Simulation summary

[LDA (VWN)] tetragonal UAu₂Si₂ (P4/nmm, #129) (remark: not the ground state): calculated bandgap = 0.0 eV [measured: UAu2Si2 (I4/mmm): band gap 0 eV (a metal, no gap)]
[LAK] tetragonal Ni₅AlAs (P4/mmm, #123): calculated bandgap = 0.0 eV
[PBEsol] Fe4Pd4Ni (I4/mmm): calculated bandgap = 0.0 eV
[LDA] tetragonal Zr₄MoN₄ (I4/m, #87): calculated bandgap = 0.0 eV
[SCAN0] triclinic C₇H₇NO₃S (P1̄, #2): calculated bandgap = 3.9 eV
[GW (G0W0 from HSE06)] monoclinic MgAgAlSe₃ (Cm, #8), -1% [010] uniaxial strain: calculated bandgap = 2.4 eV
[HSE06+D3] SiP2O6F2 (P-3), +0.75% biaxial strain in the (0001) plane: calculated bandgap = 8.5 eV
[CAM-B3LYP+SOC] orthorhombic C₄H₆N₂Te₂Ge (Pmmn, #59), under 1 GPa: calculated bandgap = 5.9 eV
[GW (G0W0 from r2SCAN)] GaBPAs (R3m), -1.2% biaxial strain in the (0001) plane: calculated bandgap = 1.3 eV
[PBEsol] hexagonal Zr₂Fe₃Co (P6₃/mmc, #194): calculated bandgap = 0.0 eV
[r2SCAN+D3(BJ)] trigonal TaSn₂SSe₅ (P3m1, #156), biaxially strained by -2.25% in the (0001) plane: calculated bandgap = 0.0 eV
[PBEsol+DMFT] tetragonal Fe₅CoPd₂Ni₂ (P4/mmm, #123), biaxially strained by +1% in the (001) plane: calculated bandgap = 0.0 eV
[HISS] SC16 GaAs, +1% [110] uniaxial strain: calculated bandgap = 0.3 eV [measured: unstrained GaAs (sphalerite, F-43m): band gap 1.43 eV (at Γ)]
[HSE06] trigonal MgNb₂O₆ (P3̄1m, #162), using the MgV₂O₆ cell parameters: calculated bandgap = 4.7 eV [measured: unstrained MgNb2O6 (Pbcn): optical gap 4.2 eV (single crystal, 15 K, optical absorption edge)]
[HSE06] tetragonal LaAg₂Pb₂ (I4/mmm, #139): calculated bandgap = 0.0 eV
[HSE06] tetragonal perovskite KNbO₃, +3.6% [110]/[001] shear strain: calculated bandgap = 3.4 eV
[PBEsol] trigonal Cd₃Hg₃S₂Se₄ (P3m1, #156): calculated bandgap = 0.0 eV
[PBEsol] Co3Ni (P-6m2), +1% biaxial strain in the (0001) plane, other dimensions held: calculated bandgap = 0.0 eV
[LDA] tetragonal Tl₂SeCl₄Br₂ (I4/mmm, #139): calculated bandgap = 2.2 eV
[r2SCAN] orthorhombic Ru₅Ge (Cmmm, #65), +4.5% [001]/[100] shear strain: calculated bandgap = 0.0 eV
[revTPSS] orthorhombic InSnBi (Pnma, #62): calculated bandgap = 0.0 eV
[PBEsol] MnPd5Si (P4/mmm), +3.6% biaxial strain in the (001) plane: calculated bandgap = 0.0 eV
[BEEF-vdW] monoclinic La₄IrO₇ (C2/m, #12), uniaxially strained by -4.5% along [010], zero transverse strain: calculated bandgap = 0.0 eV
[HSE06+D3(BJ)] trigonal Bi₂Se (P3̄m1, #164), +0.75% [112̄0]/[11̄00] shear strain: calculated bandgap = 0.0 eV
[DD-PBE0] triclinic C₁₆H₁₂O₂Se₉ (P1̄, #2): calculated bandgap = 2.5 eV
[HSE06] UNi2P2 (I4/mmm), +0.75% uniaxial strain along [110]: calculated bandgap = 0.0 eV
[r2SCAN] MnVSe3 (P21/m) (remark: doubtful: the gap is so narrow that the bands may be crossed or inverted): calculated bandgap = 0.0 eV
[PBEsol+DMFT] tetragonal TiCo₄Ge₃ (I4/mmm, #139), biaxially strained by -1.2% in the (001) plane: calculated bandgap = 0.0 eV
[LDA] Nb2Cr3Ru (R-3m): calculated bandgap = 0.0 eV
[RS-DDH] monoclinic C₆H₄Br₂S (P2₁/c, #14): calculated bandgap = 4.6 eV
[HSE06] monoclinic CuHg₂InS₄ (Cm, #8), biaxially strained by -3.6% in the (100) plane: calculated bandgap = 0.6 eV
[PBEsol+SOC] tetragonal TaAs (I4₁md, #109): calculated bandgap = 0.0 eV